First-principles data

WC gives Mg substituting for Au in KAuSe2 in P4/mbm (25% Mg) a theoretical widest gap near the Fermi level of 0.467 eV and a theoretical gap between filled and empty levels of 0.000 eV.
r2SCANh gives neutral iodine on the bromine site (site 2 of 3) in Zr2IBr5 in Amm2 (32-atom cell) a theoretical widest gap near the Fermi level of 1.110 eV.
PBEsol predicts that a neutral oxygen vacancy defect (site 2 of 2) in Mg2YBiO6 in R3 (40-atom cell) has a theoretical widest gap near the Fermi level of 1.661 eV and a theoretical gap between filled and empty levels of 0.494 eV.
Experiment gives YVO4 (I41/amd) an optical gap of 4.0 eV (absorption edge, approximate). DSH gives scheelite-type YVO4 a theoretical widest gap near the Fermi level of 5.889 eV and a theoretical gap between filled and empty levels of 5.889 eV.
HSE06 predicts that Ge substituting for P (next to 4 Ga) in Ga5AlP4Sb2 in Pmm2 (1 in 8) has a theoretical widest gap near the Fermi level of 0.463 eV and a theoretical gap between filled and empty levels of 0.000 eV.
Experimentally, HgS (F-43m) has an optical gap of 0.54 eV (film, absorption edge from transmission and reflection). HSE06 gives N substituting for S in beta-HgS in F-43m (1 in 16) a theoretical widest gap near the Fermi level of 0.254 eV and a theoretical gap between filled and empty levels of 0.000 eV.
HSE06 predicts that vanadium-site chromium in V2CdCl6 in C2/m (1 in 6) (remark: not the ground state; doubtful) has a theoretical widest gap near the Fermi level of 2.732 eV.
HISS predicts that Li substituting for Al (site 2 of 3) in Al4CO4 in Cmc21 (1 in 24) has a theoretical widest gap near the Fermi level of 3.710 eV and a theoretical gap between filled and empty levels of 1.944 eV.
rev-vdW-DF2 gives tin-site cadmium in Cu2ZnSnS4 in I-4 (1 in 4) (remark: doubtful) a theoretical widest gap near the Fermi level of 0.360 eV.
In the lab, undoped Ga2PAs (alloy, F-43m) shows a band gap of 2.0 eV (300 K). HSE06 predicts that Se substituting for P (site 2 of 4) in Ga2PAs in Pm (25% Se) has a theoretical widest gap near the Fermi level of 0.898 eV and a theoretical gap between filled and empty levels of 0.000 eV.
HSE06 gives a neutral Ga vacancy (site 1 of 3) in Ga3Al2N2P3 in Cm (30-atom cell) a theoretical widest gap near the Fermi level of 0.524 eV, a theoretical gap between filled and empty levels of 0.524 eV, a net spin moment of the cell of 1 μB and a largest spin moment on one atom of 0.405 μB.
HISS predicts that Cl substituting for O (site 4 of 5) in NaNb3O8 in Pmmn (1 in 32) has a theoretical widest gap near the Fermi level of 4.077 eV and a theoretical gap between filled and empty levels of 0.000 eV.